First-principles data

Within PBEsol, barium calcium tungsten oxide (BaCaW2O8) [I-4] (pressure: 10 GPa) is found to have a theoretical direct band gap of 4.173 eV.

Within HSE06@PBE, cadmium chloride (CdCl2) [R-3m] ((0001) biaxial strain, ε = +4.5%) is found to have a theoretical direct band gap of 4.368 eV. In the lab, unstrained CdCl2 (R-3m) shows a band gap of 6.4 eV (single crystal, near-normal-incidence reflectance).

Within HSE06@PBE, indium gallium aluminum nitride (InGaAl2N4) [P-42m] is found to have a theoretical direct band gap of 3.117 eV.

ZrSiC2 [R3m] was studied in HSE06@PBE, where its theoretical direct band gap equals 1.809 eV.

Within PBEsol, tungsten selenide (WSe3) [P4/ncc] ((001) biaxial strain, ε = -1%) is found to have a theoretical direct band gap of 0.337 eV.

Within HSE06@PBE, Sn2AsF [Pmn2_1] (remark: doubtful: the step to a band edge, which was taken from another method's bands, may not hold here) is found to have a theoretical direct band gap of 1.153 eV.

ordered Hf0.5Zr0.5O2 [I4_1/a] ((001) biaxial strain, ε = +3%) was studied in HSE06@PBE, where its theoretical direct band gap equals 5.743 eV.

yttrium aluminum oxide (YAlO3) [Pm-3m] (at the lattice parameters of LaAlO3) was studied in PBEsol, where its theoretical direct band gap equals 3.345 eV.

3C-SiC [F-43m] was studied in GW (G0W0 from PBE), where its theoretical direct band gap equals 5.631 eV. Experiment gives it a smallest direct gap of 6.0 eV (3C, 298 K).

zinc-blende GaN was studied in HSE06, where its theoretical direct band gap equals 2.784 eV. Experiment gives GaN (F-43m) a band gap of 3.3 eV (zincblende, 0 K, direct).

A two-dimensional crystal of Al6Te3SeS2 was studied in PBE, where its theoretical direct band gap equals 1.739 eV.

SnCdO2 [P4mm] was studied in LDA+U, where its theoretical direct band gap equals 1.051 eV.